Simulation summary

crystal & symmetry & case & functional & remark & calculated band gap E$_g$ [eV] & measured \\
\hline
1T-TiLiS$_2$ & - & - & r2SCAN & - & 0.0 & - \\
tetragonal GaAlIr$_2$Fe$_2$Ti$_2$ & P$\bar{4}$m2, No. 115 & 1/1 superlattice & HSE06 & - & 1.5 & - \\
cubic NiV$_3$ & Pm$\bar{3}$n, No. 223 & - & MS-B86bl & - & 0.0 & band gap 0 eV (A15, a metal, no gap) \\
orthorhombic Cu$_3$AsSe$_2$S$_2$ & Cmm2, No. 35 & 1/1 superlattice & HSE06 & - & 0.0 & - \\
hexagonal NbC & P$\bar{6}$m2, No. 187 & - & WC & - & 0.0 & NbC (NaCl type, Fm-3m): band gap 0 eV (a metal, no gap) \\
hexagonal InTi$_3$Zr$_3$Hf & P$\bar{6}$m2, No. 187 & 1/1 superlattice & HSE06 & - & 0.0 & - \\
FePtMn2Ni4 & Amm2 & - & PBEsol & - & 0.0 & - \\
orthorhombic MgSiAsP & I2$_1$2$_1$2$_1$, No. 24 & 1/1 superlattice & r2SCAN & - & 1.6 & - \\
monoclinic In$_3$AgSbAsSe$_2$ & Pm, No. 6 & 2/2 superlattice & HSE06 & - & 0.2 & - \\
tetragonal SnSiO$_4$ & I4$_1$/a, No. 88 & - & DD-RSH-CAM & - & 5.2 & - \\
tetragonal scheelite BiVO4 & I41/a & - & PBEsol & - & 2.1 & - \\
NiIn2 & I4/mcm & - & PBEsol & - & 0.0 & - \\
hexagonal CrMnS$_4$ & P$\bar{6}$m2, No. 187 & 1/1 superlattice & HLE17 & - & 0.0 & - \\
cubic AgLi$_2$Sb & F$\bar{4}$3m, No. 216 & - & LAK & - & 0.8 & - \\
cubic Zn$_4$FeHf & F$\bar{4}$3m, No. 216 & - & r2SCAN & - & 0.5 & - \\
tetragonal BiMg$_2$Ba$_2$SbH$_2$ & P4mm, No. 99 & 1/1 superlattice & PBEsol & - & 0.5 & - \\
orthorhombic Hg$_2$CuLa & Cmcm, No. 63 & - & HISS & - & 0.0 & - \\
tetragonal CdCaO$_2$ & P4/mmm, No. 123 & 3/3 superlattice & evGW0@r2SCAN & - & 2.1 & Cd0.5Ca0.5O (alloy, Fm-3m): optical gap 2.83 eV \\
Bi$_2$Pb$_2$S$_5$ & - & ultrathin sheet, parallel-stacked bilayer, S on top of Bi & sX-LDA & - & 1.0 & - \\
monoclinic InAuPd$_3$ & C2/c, No. 15 & - & r2SCAN & - & 0.0 & - \\
monoclinic Pt$_2$TiZrSi$_4$ & C2/m, No. 12 & 2/2 superlattice & MS-PBEl & - & 0.0 & - \\
antifluorite Mg$_2$Si & - & - & HSE06 & - & 0.6 & band gap 0.77 eV (cubic) \\
trigonal CuNi$_3$Ca$_2$Si$_2$ & P3m1, No. 156 & - & HSE06 & - & 0.0 & - \\
Ba₂Sr₂SeSTe₂ & Pm, No. 6 & 2/2 SL & r2SCAN0 & - & 3.3 & - \\
orthorhombic CdPb$_2$Se$_3$ & Immm, No. 71 & - & HSE06 & - & 0.8 & - \\
IrCoSi & P4/nmm & - & MS2 & - & 0.0 & - \\
YGaSiGe & P4/mmm & 1 + 1 superlattice & HSE06 & - & 0.0 & - \\
cubic AuAgTi$_6$ & Pm$\bar{3}$, No. 200 & 1/1 superlattice & BEEF-vdW & - & 0.0 & - \\
cubic antiperovskite Ca$_3$GeO & - & - & AM05 & - & 0.0 & Ca3GeO (Imma): band gap 0.8 eV (powder, diffuse reflectance) \\
monoclinic Mg$_4$HgCdS$_2$Te$_3$Se & Cm, No. 8 & 1/1 superlattice & HSE06 & doubtful: the cells may differ in a second way, such as a distortion that only some of them made, so their differences needn't come from the stated change & 1.5 & - \\
trigonal Cu$_2$NaKSe$_2$ & P$\bar{3}$m1, No. 164 & - & HSE06 & - & 1.2 & - \\
orthorhombic AuAgCa$_4$N$_2$ & Amm2, No. 38 & 1/1 superlattice & r2SCAN & doubtful: the gap is so narrow that the bands may be crossed or inverted & 0.1 & - \\